Simulation summary

With PET-OMAD-S (machine-learned potential), we obtain for Hf1 Si4 Ti2 V1 [Pmm2, No. 25] (remark: without LO-TO splitting) a highest phonon wavenumber at q = 0 (without LO–TO splitting) of 414 1/cm.
Calculations on AlZrCN [P4/mmm] with PBE (remark: without LO-TO splitting) yield a highest phonon wavenumber at q = 0 (without LO–TO splitting) of 590 1/cm.
With PBE, we obtain for Ba1 Bi2 Mg2 [P-3m1, No. 164] (+1.5% (0001) biaxial strain) (remark: without LO-TO splitting) a highest phonon wavenumber at q = 0 (without LO–TO splitting) of 218 1/cm.
With PBEsol, we obtain for a 2D sheet of Hf1 Se2 (uniaxial ΔL/L0 = +1.6% along the in-plane direction orthogonal to a shortest lattice vector) (remark: without LO-TO splitting) a highest phonon wavenumber at q = 0 (without LO–TO splitting) of 224 1/cm.
Calculations on Mo1 N2 Nb1 [P-3m1, No. 164] with SevenNet-l3i5 (machine-learned potential) (remark: without LO-TO splitting) yield a highest phonon wavenumber at q = 0 (without LO–TO splitting) of 431 1/cm.
Calculations on rock-salt TaC [Fm-3m, No. 225] with PBEsol (remark: without LO-TO splitting) yield a highest phonon wavenumber at q = 0 (without LO–TO splitting) of 562 1/cm.
With PBE, we obtain for a 2D sheet of Hf1 S1 Te1 (both in-plane lattice constants changed by +0.5%) (remark: without LO-TO splitting) a highest phonon wavenumber at q = 0 (without LO–TO splitting) of 279 1/cm.
Calculations on a sheet of GeSnSe4 with PBE (remark: without LO-TO splitting) yield a highest phonon wavenumber at q = 0 (without LO–TO splitting) of 272 1/cm.
Calculations on MgSnP2C2 [Pmm2] with PET-OMAD-S (machine-learned potential) (remark: doubtful: it relaxed to a cell whose proportions differ from the given one's by over 8%; without LO-TO splitting) yield a highest phonon wavenumber at q = 0 (without LO–TO splitting) of 1146 1/cm.
In the lab, unstrained GaN (F-43m) shows a highest zone-centre phonon of 552 cm⁻¹. Calculations on zinc-blende GaN [F-43m] (-1.5% uniaxial strain along [111]) with PBE (remark: without LO-TO splitting) yield a highest phonon wavenumber at q = 0 (without LO–TO splitting) of 529 1/cm.
As measured, unstrained SiO2 (P3221) has a highest zone-centre phonon of 1157 cm⁻¹ (1.5 K, infrared reflectivity fit). With PBEsol, we obtain for quartz (SiO2) [P3221, No. 154] (ε_[0001] = +2%, uniaxial) (remark: without LO-TO splitting) a highest phonon wavenumber at q = 0 (without LO–TO splitting) of 1146 1/cm.
In experiments on HfO2 (monoclinic, P21/c), the highest zone-centre phonon is 774 cm⁻¹ (highest Raman-active mode, Raman spectroscopy). With CHGNet 0.3.0 (machine-learned potential), we obtain for rutile HfO2 (remark: without LO-TO splitting) a highest phonon wavenumber at q = 0 (without LO–TO splitting) of 759 1/cm.
Calculations on Al3 In1 O8 Zn2 [R-3m, No. 166] with MACE-MPA-0 (machine-learned potential) (remark: without LO-TO splitting) yield a highest phonon wavenumber at q = 0 (without LO–TO splitting) of 661 1/cm.
Calculations on As4 Ga1 In3 [R3m, No. 160] (+1.6% (0001) biaxial strain) with PBEsol (remark: without LO-TO splitting) yield a highest phonon wavenumber at q = 0 (without LO–TO splitting) of 242 1/cm.
In the lab, Al1 N1 (F-43m) shows a highest zone-centre phonon of 646 cm⁻¹ (film, infrared spectroscopic ellipsometry). With r2SCAN+D4, we obtain for Al1 N1 (at a pressure of 9 GPa) (remark: without LO-TO splitting) a highest phonon wavenumber at q = 0 (without LO–TO splitting) of 778 1/cm.
With PBEsol, we obtain for Ge1 O6 Pb2 Zr1 [Amm2, No. 38] (remark: without LO-TO splitting) a highest phonon wavenumber at q = 0 (without LO–TO splitting) of 738 1/cm.
Calculations on Al1 Ga1 N2 [R3m, No. 160] (+3% (0001) biaxial strain) with PBE (remark: without LO-TO splitting) yield a highest phonon wavenumber at q = 0 (without LO–TO splitting) of 675 1/cm.
Experiment gives unstrained CaH2O2 (brucite type, P-3m1) a highest zone-centre phonon of 3645 cm⁻¹ (powder, infrared spectroscopy). Calculations on CaH2O2 [P-3m1] (+1.5% biaxial strain in the (0001) plane, other dimensions held) with PBE+D3(BJ) (remark: without LO-TO splitting) yield a highest phonon wavenumber at q = 0 (without LO–TO splitting) of 3717 1/cm.
Calculations on In3Sc5N8 [P3m1] with PET-OMAD-S+D3(BJ) (machine-learned potential) (remark: without LO-TO splitting) yield a highest phonon wavenumber at q = 0 (without LO–TO splitting) of 622 1/cm.
Calculations on C2 Si1 Ti1 [P63mc, No. 186] with PET-OMat-S+D3(BJ) (machine-learned potential) (remark: without LO-TO splitting) yield a highest phonon wavenumber at q = 0 (without LO–TO splitting) of 792 1/cm.
With MACE-MPA-0 (machine-learned potential), we obtain for AlIn2GaO6 [R3] (on the lattice of ScIn2GaO6) (remark: without LO-TO splitting) a highest phonon wavenumber at q = 0 (without LO–TO splitting) of 557 1/cm.
Calculations on Cd1 Mg1 O3 Zn1 [Cm, No. 8] with PBEsol (remark: without LO-TO splitting) yield a highest phonon wavenumber at q = 0 (without LO–TO splitting) of 532 1/cm.
Calculations on Pb2SSe [R-3m] with MACE-MPA-0 (machine-learned potential) (remark: without LO-TO splitting) yield a highest phonon wavenumber at q = 0 (without LO–TO splitting) of 179 1/cm.
With PBEsol, we obtain for MgZnO2 [R-3m] (-2.25% uniaxial strain along [0001]) (remark: without LO-TO splitting) a highest phonon wavenumber at q = 0 (without LO–TO splitting) of 542 1/cm.
With PBEsol, we obtain for Al4 P1 Sb3 [P-43m, No. 215] (uniaxially strained by +3% along [111], zero transverse strain) (remark: without LO-TO splitting) a highest phonon wavenumber at q = 0 (without LO–TO splitting) of 350 1/cm.
In experiments on unstrained AlP (zincblende, F-43m), the zone-centre TO phonon is 54.5 meV, or 440 cm⁻¹. With RPBE, we obtain for zinc-blende AlP [F-43m] (+0.75% biaxial strain in the (001) plane) (remark: without LO-TO splitting) a highest phonon wavenumber at q = 0 (without LO–TO splitting) of 417 1/cm.
With PET-OMat-S (machine-learned potential), we obtain for As5 In6 P1 [P3m1, No. 156] (remark: without LO-TO splitting) a highest phonon wavenumber at q = 0 (without LO–TO splitting) of 294 1/cm.
As measured, unstrained AgGaO2 (3-layer polytype, R-3m) has a highest zone-centre phonon of 674 cm⁻¹ (powder, Raman). With PET-MAD-S 1.6+D3(BJ) (machine-learned potential), we obtain for 2H-AgGaO2 [P63/mmc, No. 194] (-1.2% (0001) biaxial strain) (remark: without LO-TO splitting) a highest phonon wavenumber at q = 0 (without LO–TO splitting) of 694 1/cm.
With GFN1-xTB (tight binding), we obtain for hcp Ru [P63/mmc] (-3% biaxial strain in the (10-10) plane) (remark: without LO-TO splitting) a highest phonon wavenumber at q = 0 (without LO–TO splitting) of 267 1/cm.
With PBE+D3(BJ), we obtain for In2SeS [R3m] (+1.12% shear strain between [1-100] and [0001]) (remark: without LO-TO splitting) a highest phonon wavenumber at q = 0 (without LO–TO splitting) of 261 1/cm.
Calculations on Bi3 Cu3 Sn2 [P4mm, No. 99] with PET-OMAD-S (machine-learned potential) (remark: without LO-TO splitting) yield a highest phonon wavenumber at q = 0 (without LO–TO splitting) of 132 1/cm.
With PBE, we obtain for As1 Ge1 Hg1 N1 [P3m1, No. 156] (in the unit cell of HgSiNAs) (remark: without LO-TO splitting) a highest phonon wavenumber at q = 0 (without LO–TO splitting) of 666 1/cm.